First-principles data

Within EAM (force field), AgTa₄ in I4/mmm, No. 139 is found to have a bulk modulus of 176 GPa. Within LAK, gallium-I (-1% biaxial strain in the (100) plane) is found to have a computed band gap of 0.00 eV. When unstrained Ga (Cmce) is measured, the band gap is 0 eV (a metal, no gap). Ru₂CaSrO₆ in I4̄2m, No. 121 was studied in MACE-MPA-0 (machine-learned potential), where its lowest optical phonon at the zone centre (negative if imaginary) equals -123.2 cm⁻¹. Within r2SCAN meta-GGA, wurtzite aluminum phosphide is found to have a computed smallest direct gap of 2.912 eV. In the lab, AlP (cubic, F-43m) shows a smallest direct gap of 3.6 eV (4.2 K, at Γ point). Within r2SCAN meta-GGA, Ti₃SnS₈ in P4̄, No. 81 (remark: doubtful) is found to have a hole mass (harmonic mean over directions) of 1.793 m_e. ZnCdS₂ in P3m1, No. 156 (on the lattice of CdZnSe2) was studied in DFT-LDA (remark: without LO-TO splitting), where its highest zone-center phonon equals 274 cm-1. Within PET-OMat-S (machine-learned potential), Pb₂CoLi₆ in P6̄2m, No. 189 is found to have a bulk modulus of 33 GPa. Within GGA-PBEsol, a 2D form of cupric oxide (CuO) is found to have a work function of 5.35 eV. HfSn₂GeSi₂N₈ in Cm, No. 8 (-1.6% uniaxial strain along [001]) was studied in GGA-PBEsol, where its lattice constant a equals 10.29 Å, its lattice constant b equals 6.083 Å, its lattice constant c equals 5.908 Å, its density equals 7.117 g/cm³, its mean distance to the nearest neighbour equals 1.897 Å and its shortest distance from Hf to its first shell of neighbours equals 2.076 Å. GaB₃N₂P₂ in Pmm2, No. 25 (at 4 GPa) was studied in rVV10, where its electron effective mass equals 0.46 m_e. Within HSE06@PBE, Mg2SnSiN4 in I-4 (+0.8% uniaxial strain along [001]) is found to have a computed smallest direct gap of 3.486 eV. CaPbTi2O6 in I4mm was studied in GGA-PBE (remark: without LO-TO splitting), where its highest zone-center phonon equals 803 cm-1. Within GGA-PBEsol, CuInF4 in Cmmm is found to have a largest spin moment on one atom of 0.149 μB. Within SevenNet-0+D3(BJ) (machine-learned potential), TaPbSbO₆ in F4̄3m, No. 216 is found to have a lowest optical phonon at the zone centre (negative if imaginary) of -82.39 cm⁻¹. Rb₂TeCl₃Br₃ in R3m, No. 160 was studied in GGA-PBEsol, where its computed band gap equals 2.12 eV. Within revTPSS, SiHfSe₄ in Cmmm, No. 65 is found to have a computed band gap of 0.00 eV.